According to MACE-MPA-0 (machine-learned potential), NbLiO3 (space group Cmcm, no. 63) has a volume of 14.6 Å³/atom. Experimentally, NbLiO3 (R3c) has a volume of 10.62 Å³/atom (293 K, diffraction). According to PBEsol, GaSe (space group I4/mcm) (-2.4% uniaxial strain along [110]) has a volume of 21.9 Å³/atom. In the lab, unstrained GaSe (P63/mmc) shows a volume of 24.13 Å³/atom (diffraction). According to SevenNet-0 (machine-learned potential), Sc2LuYO6 (space group P-6m2, no. 187) has a volume of 13.6 Å³/atom. According to GFN1-xTB (tight binding), SiC (space group P63mc, no. 186) (-0.8% (0001) biaxial strain) has a volume of 11.1 Å³/atom. When unstrained SiC (R3m) is measured, the volume is 10.33 Å³/atom (diffraction). According to PW91, wurtzite InN (+0.5% (11-20) biaxial strain) has a volume of 16.5 Å³/atom. Experimentally, unstrained InN (P63mc) has a volume of 15.39 Å³/atom (diffraction). According to rigid-ion Morse (force field), MgSiO3 (space group C2/m, no. 12) (+2.25% uniaxial deformation along [010]) has a volume of 10.2 Å³/atom. Experiment gives unstrained MgSiO3 (Pbca) a volume of 10.39 Å³/atom (diffraction). At the WC level, CdInS2Cl (space group P2/m) shows a volume of 23.5 Å³/atom. According to SevenNet-l3i5 (machine-learned potential), PdIrCr6 (space group P-6m2, no. 187) has a volume of 12.6 Å³/atom.